First-principles data

Task: estimate the r2SCAN result for HfPt7Ge2 [I4/mmm].
Answer: electronic density of states at the Fermi level N(EF) 0.25 per eV per atom

Task: estimate the r2SCAN result for EuOs2P2 [I4/mmm].
Answer: bulk modulus B 94 GPa

Task: estimate the r2SCAN result for SmCoSi [P4/nmm] (remark: 4f moments left out).
Answer: d ln M/d ln V 1.35 and bulk modulus 77.8 GPa

Task: estimate the r²SCAN+U result for Mg2V4O9 [C2/c].
Answer: average QTAIM atomic volume of Mg 4.5 Å3, average QTAIM atomic volume of V 7.4 Å3 and average QTAIM atomic volume of O 12.3 Å3

Q: What does r²SCAN+rVV10 give for VBr3F6 [P-1]?
A: The average QTAIM atomic volume of V is 5.7 Å3, the average QTAIM atomic volume of Br is 29.8 Å3 and the average QTAIM atomic volume of F is 14.8 Å3.

In experiments on CoTe2 (Pnnm), the volume is 21.60 Å³/atom (diffraction).
Q: What does r²SCAN+rVV10 give for CoTe2 [P63mc]?
A: The atomic volume is 23.0 Å^3/atom.

Task: estimate the r2SCAN result for RuP3O9 [C2/c].
Answer: elastic constant C11 118 GPa, elastic constant C12 56.6 GPa, elastic constant C13 37.5 GPa, elastic constant C22 161 GPa, elastic constant C23 57.6 GPa and elastic constant C33 99.7 GPa

Q: What does r2SCAN give for Ca2Pd3CuSn4 [P-4m2]?
A: The average net Bader charge per Ca atom is 1.45 e, the average net Bader charge per Pd atom is -0.98 e, the average net Bader charge per Cu atom is -0.31 e and the average net Bader charge per Sn atom is 0.09 e.

Q: What does r2SCAN give for MgNbRuAl [F-43m]?
A: The atomic volume is 15.5 Å^3/atom.

Task: estimate the r²SCAN+rVV10 result for La4GePS2 [P2/m].
Answer: average net Bader charge per La atom 1.64 e, average net Bader charge per Ge atom -1.83 e, average net Bader charge per P atom -1.80 e and average net Bader charge per S atom -1.46 e

Task: estimate the r²SCAN+U shifted to the HSE06 gap result for InMoOF2 [P4/mmm].
Answer: calculated absorption onset relative to the band gap 0.83 eV, photon energy hν at the 10 per micron onset of direct absorption 2.90 eV, α_direct at λ = 589 nm 0.45 per μm and ideal solar cell efficiency for a 0.5 μm thick absorber with direct absorption only 12.3 %

Q: What does r2SCAN give for RhIr2Sn4 [R-3m]?
A: The atomic volume is 20.3 Å^3/atom.